First-principles data

| crystal | space group | system | functional | result | experiment |
|---|---|---|---|---|---|
| rhombohedral Lu6MoO12 | - | - | DFT (PBEsol) | energy of formation -3.31 eV per atom | - |
| La4Ti3O12 | R-3 | -1% biaxial strain in the (11-20) plane | DFT (PBEsol) | mean electron mass 1.43 electron masses | - |
| HgSnSeTe | P3m1, no. 156 | - | DFT-LDA | density of states within about 0.2 eV of the Fermi level 0.256 states/eV per atom | - |
| CsHI2 | I4/mcm, no. 140 | - | SevenNet-0 (machine-learned potential) | elastic constant C44 5.49 GPa; Poisson's ratio (Hill average) 0.235; longitudinal speed of sound in a polycrystal 2.052 km/s; transverse speed of sound in a polycrystal 1.207 km/s; elastic Debye temperature 111.3 K | - |
| Au4Ag2Bi3 | C2/m, no. 12 | - | DFT (PBEsol) | mean distance from the Bi site to its first shell of neighbours 3.167 Å | - |
| TaRhCo4 | F-43m, no. 216 | - | DFT (PBEsol) | volume 12.0 Å³ per atom | - |
| Hf4PbC2Se | P-6m2, no. 187 | - | PET-OMat-S (machine-learned potential) | elastic constant C44 87.44 GPa; Poisson's ratio (Hill average) 0.244; longitudinal speed of sound in a polycrystal 4.482 km/s; transverse speed of sound in a polycrystal 2.606 km/s; elastic Debye temperature 334.0 K | - |
| LaHO2 | P21/m | on the lattice of TbHO2 | r2SCAN meta-GGA | computed smallest direct gap 4.725 eV | - |
| Cs2NpCl6 | Fm-3m, no. 225 | - | DFT-LDA | net moment 0.33 μB per atom | - |
| C10H4As2S2 | P21/c | - | r²SCAN+D3(BJ) | mean distance from the As site to its first shell of neighbours 1.665 Å | - |
| ordered SnSe0.5Te0.5 | - | atomically thin sheet | r2SCAN meta-GGA | hole mass (harmonic mean over directions) 0.089 m_e | - |
| NiTiO3 | R32, no. 155 | ordered R32 structure with 75% unlike-atom pairs | r2SCAN meta-GGA | net moment 0.40 μB per atom | NiTiO3 (R-3): saturation moment per atom 0.446 μB (in a saturating field, 1.5 K, pulsed-field magnetisation) |